trigonal Ag2TeCl6 (P-31m, No. 162) by an optimally tuned hybrid (PBE-based, with a spin-orbit correction) → calculated smallest vertical gap minus fundamental gap at the optimally tuned hybrid level 0.20 eV
SrPdSn3 (I4mm) by r2SCAN meta-GGA → mean atomic volume 26.3 Å^3/atom [expt.: volume = 25.77 Å³/atom (diffraction)]
LiClO4·3H2O (P63mc) by r2SCAN+D4 → net magnetic moment μ 0.00 μB/atom
monoclinic Li4GeO4 (C2/c, No. 15) by r2SCAN meta-GGA → ρ_calc 2.79 g/cm3, cohesive energy 4.47 eV per atom
NaPF6 (P-31c) by r2SCAN meta-GGA → bulk modulus B 14 GPa
rhombohedral LiSc(CO3)2 (R-3, No. 148) by HSE06 hybrid DFT → calculated minimum direct band gap 6.20 eV, ρ_calc 2.86 g/cm3, energy relative to competing phases -48 meV atom⁻¹
orthorhombic Sr4FeO5 (Pmmm, No. 47) by r2SCAN+U+rVV10 → maximum local magnetic moment 3.30 μ_B, saturation magnetization 0.00 T, energy by which FM order is favored over the best competing order -119 meV per magnetic atom
BiCd2VO6 (Cmc21) by r2SCAN+rVV10 → calculated band-gap energy 2.72 eV [expt.: band gap = 2.78 eV (powder, 295 K, diffuse reflectance)]